[DFT-LDA] Ga2CoRh4Mg (P4/mmm): net magnetic moment μ = 0.38 Bohr magnetons per atom
[GGA-PBEsol] CdZn7O8 (P3m1): V/N = 12.3 Å³/atom
[GGA-PBEsol] Pb6STe5 (C2/m) (remark: doubtful): harmonic average of the effective mass of holes over crystal directions = 0.103 mₑ
[r2SCAN+SOC] In6Sr2Ge (P-3m1): V/N = 27.6 Å³/atom
[GGA-PBEsol] ZrCu4Cd (F-43m): Poisson's ratio (Hill) = 0.294, isotropic aggregate V_P = 5.164 km s⁻¹, aggregate shear-wave velocity V_S = 2.787 km s⁻¹, Θ_D (elastic) = 384.1 K
[r2SCAN+D3(BJ)-ATM] C2H6S2 (P212121): conduction-band effective mass = 1.46 mₑ
[GGA-PBEsol] GaFe2C (P63/mmc) (remark: not the ground state): density of electronic states g(E) within roughly 0.2 eV on either side of the Fermi level = 0.759 states/eV per atom, DOS spin polarization near E_F = -37.55 %, Voigt–Reuss–Hill shear modulus = 66.50 GPa, E_Hill = 180.0 GPa, elastic constant C11 = 283.8 GPa, elastic constant C12 = 160.0 GPa
[GGA-PBEsol] MnHfC (P-62m), -1.6% biaxial strain in the (0001) plane: V/N = 10.6 Å³/atom
[HSE] CuAlF5 (Immm): net magnetic moment μ = 0.14 Bohr magnetons per atom
[r²SCAN] Hf3ZrSb2As2 (P-3m1), P-3m1 order with 5% unlike pairs: V/N = 21.8 Å³/atom
[GGA-PBEsol] Pt7Mo (I4/mmm): ΔE_f = -0.16 eV/atom
[optB88-vdW] Hf2FeCu3Al2 (P3m1): density of electronic states g(E) within roughly 0.2 eV on either side of the Fermi level = 0.727 states/eV per atom
[HSE06+BSE] NiFr2H4 (I4/mmm), at 3 GPa: electron–hole binding energy of the lowest direct excitonic state = 1.593 eV, lowest dipole-allowed exciton energy = 2.064 eV, threshold energy for strong absorption (10 per micrometer) = 2.055 eV
[r²SCAN] AlGaNSb (P2/m) (remark: doubtful): density of electronic states g(E) within roughly 0.2 eV on either side of the Fermi level = 0.194 states/eV per atom
[HSE12] Be2CdMgTe4 (P3m1): theoretical energy band gap = 2.66 eV
[DFT-LDA] NaReF6 (Fm-3m) (remark: doubtful: it includes the strain energy of another functional's geometry): ΔE_f = -2.51 eV/atom
[GGA-PBEsol] AgNi3 (Pm-3m) (remark: doubtful): density of electronic states g(E) within roughly 0.2 eV on either side of the Fermi level = 1.434 states/eV per atom, average band velocity magnitude at E_F = 2.374 10⁵ m/s
[MACE-MPA-0 (machine-learned potential)] Ga3B4As4Sb3 (R3m) (remark: without LO-TO splitting): top zone-centre optical mode = 497 cm-1
[r2SCAN+D3(BJ)] C28H16N2 (C2/c), +3.6% shear strain between [010] and [001]: ⟨d_NN⟩ = 1.162 Å, minimum first-shell coordination distance d_min of C = 1.080 Å, longest C–X distance (X = first-shell neighbor) = 1.431 Å
[DFT-LDA] chromium(II) sulfide (P63/mmc), +1.2% biaxial strain in the (0001) plane: V/N = 12.4 Å³/atom [measured: unstrained CrS (P63/mmc): volume = 14.81 Å³/atom (diffraction)]
[r²SCAN] Sc2MgN (P63/mmc), +3% biaxial strain in the (0001) plane: theoretical energy band gap = 0.00 eV
[HSE] SbGaO3 (Pnma): theoretical E_g^dir = 3.339 eV, median energy of optical transitions = 7.377 eV
[Hartree-Fock] Mo3Se2S2Te2 (Cm), at 4.5 GPa (remark: doubtful: the k-points may have missed a band edge, or a crossing of bands): theoretical E_g^dir = 5.518 eV
[HSE] HgCd2Pb2Se5 (Cm): ΔE_f = -0.51 eV/atom
[SOGGA] Na2SrSiTe4 (I222): conduction-band effective mass = 0.35 mₑ
[GGA-PBEsol] Ni6FeMn (P4/mmm), at 4 GPa: V/N = 10.5 Å³/atom
[r2SCAN+rVV10] iridium(III) iodide (P-31m): elastic constant C11 = 65.74 GPa, elastic constant C12 = 20.81 GPa, elastic constant C13 = 5.11 GPa, elastic constant C33 = 20.74 GPa, elastic constant C44 = 0.16 GPa
[r2SCAN+D3(BJ)] C14H8Se2 (P21/c), on the lattice of C14H8S2: theoretical E_g^dir = 2.450 eV
[r²SCAN] MgO (Fm-3m): theoretical density = 3.626 g/cc, ⟨d_NN⟩ = 2.098 Å, lattice parameter a = 4.195 Å, ⟨d_NN⟩ (Mg site, 6-fold coordination) = 2.098 Å [measured: density = 3.6 g/cm³ (periclase, 298 K), a = 4.211 Å (periclase, powder, from nitrate calcined at 700 C, 90 nm crystallites)]
[GGA-PBEsol] NiCo3Lu2Si4 (Ibam), Ibam order with 25% unlike pairs: ΔE_f = -0.88 eV/atom
[GGA-PBEsol] Pt6AlIn (P4/mmm), P4/mmm order with 33% unlike pairs: density of electronic states g(E) within roughly 0.4 eV on either side of the Fermi level = 0.621 states/eV per atom, total energy with respect to the Fm-3m-ordered phase = -22.24 meV/atom
[r²SCAN] Lu6TeO12 (R-3): bulk modulus = 159 GPa